Sc2In2GaN5 (space group Cm) (+1.5% shear strain between [100] and [010]) was studied in r2SCAN, where its hole conductivity effective mass (directional harmonic mean) equals 0.494 m_e, its energy difference ΔE with respect to the unstrained lattice equals 0.583 meV per atom and its shear component of the stress tensor equals 1.066 GPa.

Within PET-OMAD-S+D3(BJ) (machine-learned potential), TeSe5 (space group C2, monoclinic) (remark: doubtful: it relaxed to a cell whose proportions differ from the given one's by over 8%) is found to have a volume per atom of 23.6 Å³ per atom.

Ga2PCl (space group P-6m2) was studied in PBE (remark: doubtful), where its average electron effective mass equals 0.46 m_e.

A sheet of Ge2PBr (in-plane εxx = εyy = -2.4%) was studied in r2SCAN, where its electron affinity equals 4.29 eV.

Within rev-vdW-DF2, W3NbS7Se (space group P3m1, trigonal) is found to have an E_f of -0.97 eV atom⁻¹.

Sr4As3 (space group I-43d, cubic) was studied in PBE, where its E_f equals -1.08 eV atom⁻¹.

AlBN2 (space group Pmm2, orthorhombic) was studied in r2SCAN+rVV10, where its computed smallest valence-to-conduction band gap at the same k-point equals 3.317 eV.

Within r2SCAN, NiAg11Sn3Sb (space group Pm) (-3% biaxial strain in the (100) plane, other dimensions held) is found to have a DOS within ~0.4 eV of EF of 0.289 states/eV per atom, an energy difference ΔE with respect to the unstrained lattice of 23.60 meV per atom and an avg. in-plane stress (+ = tension) of -7.404 GPa.

Zn5HgTe6 (space group P3m1, trigonal) was studied in PET-OMat-S (machine-learned potential), where its E_f equals -0.41 eV atom⁻¹.

Within rigid-ion Morse (force field), CaSrGe2O6 (space group P4/mmm, tetragonal) is found to have a shear modulus (VRH average) of 115.5 GPa, an aggregate Young's modulus Y (VRH) of 292.1 GPa, a C11 of 306.8 GPa, a C12 of 160.1 GPa, a C13 of 156.3 GPa and a C33 of 303.0 GPa.

Within vdW-DF-cx, SrAg4PbO4 (space group C2, monoclinic) (remark: doubtful: it includes the strain energy of another functional's geometry) is found to have an E_f of -0.91 eV atom⁻¹.

MgZn5O6 (space group P-3m1) (-2% uniaxial strain along [11-20]) was studied in WC, where its volume per atom equals 9.5 Å³ per atom.

rock-salt HfN was studied in TPSS, where its DOS within ~0.2 eV of EF equals 0.299 states/eV per atom and its average vF equals 11.05 10⁵ m/s.

SnPb3Se2Te2 (space group Pm, monoclinic) was studied in LDA, where its computed smallest valence-to-conduction band gap at the same k-point equals 0.360 eV.

Within PBE, LiAuTe (space group Fddd) is found to have a longest Te bond length in the first coordination shell of 2.958 Å.

Within PBEsol, CaCl2-type CaBr2 (space group Pnnm, orthorhombic) (+2.4% biaxial strain parallel to (100), zero out-of-plane strain) is found to have a computed smallest valence-to-conduction band gap at the same k-point of 4.491 eV.

Within r2SCAN, CuGaS2 (space group R-3m, rhombohedral) ((0001) in-plane biaxial strain of +1.5%) is found to have a DOS within ~0.2 eV of EF of 0.286 states/eV per atom, an average vF of 3.879 10⁵ m/s, an energy difference ΔE with respect to the unstrained lattice of 4.217 meV per atom and an avg. in-plane stress (+ = tension) of 2.922 GPa.

rhombohedral GeSe (space group R3m) was studied in PBE (remark: without LO-TO splitting), where its highest-frequency Γ mode without LO–TO splitting equals 155 cm⁻¹. Experiment gives GeSe (gamma, hexagonal layered, P63mc) a highest zone-centre phonon of 269 cm⁻¹ (Raman spectroscopy).

CoNi4Si10 (space group R-3m, rhombohedral) was studied in GFN1-xTB (tight binding), where its softest optical mode frequency at q = 0 (negative if unstable) equals -29.45 cm⁻¹.

Mg10TlIn (space group C2, monoclinic) ((001) in-plane biaxial strain of -2.4%) was studied in r2SCAN, where its DOS within ~0.4 eV of EF equals 0.356 states/eV per atom and its avg. in-plane stress (+ = tension) equals -1.840 GPa.

NbWS3Se (space group C2/m) (+1.5% biaxial strain in the (100) plane, other dimensions held) was studied in PBE+D3(BJ) (remark: doubtful), where its DOS within ~0.4 eV of EF equals 0.456 states/eV per atom.

SnGe (space group F-43m) (at 6 GPa) was studied in GFN1-xTB (tight binding), where its volume per atom equals 26.2 Å³ per atom.

SiSe2 (space group P3221, trigonal) was studied in HSE06, where its computed Eg equals 2.34 eV. In experiments on SiSe2 (phase not stated), the band gap is 2.4 eV.

EuPbTi2O6 (space group P4/mmm, tetragonal) was studied in MACE-MPA-0 (machine-learned potential) (remark: without LO-TO splitting), where its highest-frequency Γ mode without LO–TO splitting equals 650 cm⁻¹.

Within LDA, CrVS4 (space group P-6m2, hexagonal) (sheared by +4.5% between the [11-20] and [0001] axes) is found to have a magnetic moment of 0.00 Bohr magnetons per atom.

A sheet of HfSe2 was studied in HSE06, where its IP equals 6.10 eV.

GeTeO4 (space group Cmmm, orthorhombic) (at p = 20 GPa) was studied in PBE, where its volume per atom equals 11.4 Å³ per atom.

Within optB88-vdW, WTiO4 (space group Cmmm) (at 4 GPa) is found to have a volume per atom of 10.8 Å³ per atom.

Within PBEsol, a sheet of FeBr2 (in-plane εxx = εyy = +1%) is found to have an average nearest-neighbor distance of 2.580 Å, a vertical height h between the lowest and highest atoms of 2.961 Å, a shortest bond length from Fe to its first coordination sphere of 2.580 Å and a longest Fe bond length in the first coordination shell of 2.580 Å.

Within PBE, BiNbSe4 (space group P-6m2, hexagonal) ((0001) in-plane biaxial strain of -2.4%) is found to have a computed Eg of 0.00 eV.

anti-Ruddlesden-Popper Ca4Sb2O (space group I4/mmm) (-1% biaxial strain in the (001) plane) was studied in r2SCAN, where its volume per atom equals 25.4 Å³ per atom. In the lab, unstrained Ca4Sb2O (I4/mmm) shows a volume of 25.53 Å³/atom (diffraction).

Within PBE+D3(BJ), Ga4TeSe3 (space group P3m1) (+0.8% biaxial strain in the (0001) plane) is found to have a perpendicular strain ε⊥ along the (0001) normal of -0.529 %.